Calculations on AlAs2GaO8 (I-4m2) with r2SCAN yield a crystal density of 5.144 g/cm³, an average distance from each atom to its closest neighbor of 1.725 Å, an a-axis lattice constant of 6.237 Å, a lattice parameter c of 6.217 Å, an average distance d_avg from Ga to the 4 nearest atoms of 1.936 Å and an average distance d_avg from Al to the 4 nearest atoms of 1.909 Å. Calculations on CdGa4P4Se (R3m) with mBEEF yield a conduction-band effective mass of 0.14 m₀. Calculations on LuSe4Ta (P2/c) with HSE03 yield an incompressibility of 67 GPa. Calculations on TaSe2 (R-3m) (-2.25% uniaxial strain along [11-20], other dimensions held) with HSE06+D3(BJ) yield a computed energy gap of 0.00 eV. In the lab, unstrained TaSe2 (P63/mmc) shows a band gap of 0 eV (a metal, no gap). Calculations on AgAlTe2 (I-42d) (-1.6% biaxial strain in the (110) plane) with MACE-MPA-0+D3(BJ) (machine-learned potential) yield an energy relative to the unstrained structure of 3.195 meV/atom and an average in-plane stress (σ_xx + σ_yy)/2 (tensile > 0) of -1.051 GPa. With PBEsol, we obtain for RbSnInBr4Cl2 (C2) (-2.4% biaxial strain in the (001) plane) a computed min. direct gap of 2.294 eV. Calculations on GeRuTi (P63/mmc) with SCAN+rVV10 (remark: doubtful) yield a density of states N(E) averaged over approximately E_F ± 0.2 eV of 0.558 states/eV per atom. Calculations on Mo2GeSi3 (Amm2) with WC yield a cell volume per atom of 13.8 A^3/atom. With HSE06, we obtain for MnRh2Ti (Fm-3m) (on the lattice of MnRh2Ga) a computed energy gap of 0.00 eV. With HSE06, we obtain for TiHfNi (Fmmm) (on the lattice of TiTaNi) a density of states N(E) averaged over approximately E_F ± 0.2 eV of 0.596 states/eV per atom. With r2SCAN+D3(BJ), we obtain for AsPS3 (Pc) a conduction-band effective mass of 1.28 m₀. With HSE06, we obtain for chalcopyrite Sb2SiZn (-0.5% biaxial strain in the (100) plane) a frequency of the lowest Γ-point optical mode (negative values denote imaginary frequencies) of 58.92 cm-1. Calculations on Cr2In3NiO6 (C2/m) with PBEsol (remark: not the ground state) yield a mixing energy relative to InCrO2 and InNiO2 in the R-3m structure of -4.632 meV/atom, a Voigt-Reuss-Hill Poisson ratio ν_VRH of 0.322, a longitudinal sound velocity v_l (polycrystalline) of 5.802 km s⁻¹, a v_t (polycrystal) of 2.971 km s⁻¹ and an elastic Debye temperature θ_D of 429.0 K. Calculations on Al3GaP2Sb2 (Pm) with HSE06 yield an average distance d_avg from Al to the 4 nearest atoms of 2.526 Å and an average distance d_avg from Ga to the 4 nearest atoms of 2.502 Å. Calculations on LaNaS2 (R3m) with SCAN0 yield a cell volume per atom of 26.2 A^3/atom. With GFN1-xTB (tight binding), we obtain for Cu7Si (Fm-3m) (+0.5% uniaxial strain along [110]) (remark: without LO-TO splitting) a highest phonon wavenumber at q = 0 (without LO–TO splitting) of 165 cm-1.